Formula & Space group & System & measured & Method & Remark & Theoretical E_gap [eV] \\
\hline
Sb2Se2Te & R-3m & sheet, 1 layer & - & LDA & - & 0.77 \\
SeTeZn2 & P3m1, trigonal & (11-20) surface plane, 4.2 Å thick film & bulk ZnSe0.5Te0.5 (alloy, F-43m): band gap 2.3 eV & HSE06@PBE & - & 3.51 \\
AlSc3 & P63/mmc, hexagonal & (0001) surface plane, 5.0 Å thick film & - & r2SCAN & - & 0.00 \\
GaInSe4Tl2 & I-42m, tetragonal & - & - & PBE & - & 0.69 \\
As2Sb2SeTe5 & Pm & - & - & GLLB-SC & - & 0.37 \\
TaVRu2 & P4/mmm & (110) surface, 6.2 Å film & - & r2SCAN & - & 0.00 \\
AgAsCa & P63/mmc, hexagonal & (11-20) surface plane, 11.1 Å thick film & - & PBE+D3(BJ) & doubtful: the gap is so narrow that the bands may be crossed or inverted & 0.04 \\
Al2Ga2SSeTe2 & - & freestanding sheet & - & HSE06+D3(BJ) & - & 2.41 \\
LaTiSi2 & Pmn21 & - & - & PBEsol & - & 0.00 \\
MgPbSSe & R3m, rhombohedral & (11-20) surface plane, 6.1 Å thick film & - & PBE & - & 0.82 \\
AlGa2In2N6Sc & P1, triclinic & - & - & PBE & - & 1.96 \\
Cd4HgTe5 & I-4 & (100) surface, 5.1 Å film & bulk Cd4HgTe5 (alloy, F-43m): band gap 1.05 eV (300 K, optical transmission) & PBEsol & - & 1.61 \\
ClHf2PS2 & Pm, monoclinic & freestanding sheet, 2 layers thick & - & HSE06@PBE & - & 0.91 \\
CdSe3TeZn3 & Pmm2, orthorhombic & - & - & PBE & - & 0.70 \\
Hg2MgS2Se & P3m1, trigonal & (11-20) surface plane, 4.3 Å thick film & - & HSE06@PBE & - & 3.11 \\
Li3Al2 & R-3m & - & - & optB88-vdW & - & 0.00 \\
BiSb3Te6 & Pm & - & BiSb3Te6 (alloy, R-3m): band gap 0.17 eV (FTIR absorption edge) & HSE06 & - & 0.24 \\
zinc-blende InP & - & - & band gap 1.29 eV (298 K) & GLLB-SC & - & 1.17 \\
CGe2Si6Sn3 & Cm, monoclinic & - & - & HSE06 & - & 0.00 \\
CaBe2Ge2-type As2LaNi2 & - & - & - & PBE & - & 0.00 \\
chalcopyrite P2SnZn & I-42d, tetragonal & - & band gap 1.69 eV (295 K, band-to-band photoluminescence) & PBEsol & - & 0.81 \\
3R-WS2 & R3m & sheet, 2 layers & WS2 (R3m): optical gap 2.0 eV (nanostructure, 1 layer, 295 K, photoluminescence) & r2SCAN & - & 1.50 \\
MoN & - & (11-20) film, about 9 Å thick, with W for the outermost Mo & - & PBEsol & - & 0.00 \\
Al3Ga4InSb8 & P1, triclinic & - & - & r2SCAN & - & 0.49 \\
Pb3S2Se & C2/m & (100) surface, 6.4 Å film & - & PBE & doubtful: the gap is so narrow that the bands may be crossed or inverted & 0.08 \\
K3S2O & P3 & - & - & PBE & - & 1.42 \\
orthorhombic Bi2Se3 & Pnma & (100) surface, 5.8 Å film & bulk Bi2Se3 (trigonal layered, R-3m): band gap 0.2 eV (optical measurement) & HSE06@PBE & - & 1.57 \\
Cu2Pt & I4/mmm, tetragonal & (100) surface plane, 6.9 Å thick film & - & LDA & - & 0.00 \\
AgClGaSb & R3m, rhombohedral & (11-20) surface plane, 4.4 Å thick film & - & HSE06+D3(BJ) & - & 2.82 \\
Li3NaNb4O12 & R3, rhombohedral & - & - & PBEsol & - & 3.27 \\
CaGeHNi & P4/nmm, tetragonal & (100) surface plane, 5.9 Å thick film & - & PBE & - & 0.00 \\
Ni & Fm-3m, cubic & (111) surface plane, 4.1 Å thick film & bulk Ni (Fm-3m): band gap 0 eV (a metal, no gap) & PBE & - & 0.00 \\